Calculated properties

formula & space group & case & theory & result & measured \\
\hline
CsI₂ & C2/m & +2.25% shear strain between [010] and [100] & DFT-HSE06 & lowest zone-center optical phonon frequency (negative if imaginary) 11.17 cm⁻¹ & - \\
t-elemental selenium & - & +1.6% biaxial strain in the (11-20) plane & PBEsol on HSE06 bands with spin–orbit coupling & one-third of the trace of the electron mobility tensor at 300 K 336.0 cm² V⁻¹ s⁻¹; average in-plane electron mobility at 300 K (strain plane) 391.2 cm² V⁻¹ s⁻¹; electron mobility μ_e normal to the strain plane at 300 K 225.7 cm² V⁻¹ s⁻¹ & unstrained Se (P3121): electron mobility = 2 cm²/(V s) (293 K) \\
Sc₂NiAl & P4/mmm & - & DFT-HSE06 & average volume per atom 17.7 Å3/atom & - \\
Ta₃InB & Pm3̄m & - & DFT-r2SCAN & density of states N(E) averaged over approximately E_F ± 0.2 eV 1.008 states/eV per atom; polarization-averaged intraband plasma energy 3.611 eV; ⟨ρλ⟩ (orientational average) 10.71 10⁻¹⁶ Ω m² & - \\
SnS2 & Pna21 & - & DFT-r2SCAN & lowest zone-center optical phonon frequency (negative if imaginary) 46.02 cm⁻¹; mean clamped-ion dielectric constant 5.166; directionally averaged long-wavelength refractive index 2.273 & SnS2 (P-3m1): electronic permittivity = 7.6 (in the basal plane), refractive index = 2.16 (along c) \\
Ge₂SSe₃ & Cm & -3.6% biaxial strain in the (001) plane & r²SCAN+D3(BJ) & lowest zone-center optical phonon frequency (negative if imaginary) 59.60 cm⁻¹ & - \\
Ba₂SrAs₂O₈ & R3̄m & - & DFT-PBEsol & lowest zone-center optical phonon frequency (negative if imaginary) -43.51 cm⁻¹; mean clamped-ion dielectric constant 3.558; directionally averaged long-wavelength refractive index 1.886; birefringence Δn (n_e − n_o) 0.032 & - \\
MoWFe₆Si₄ & I4/mmm & - & rev-vdW-DF2 & average volume per atom 11.2 Å3/atom & - \\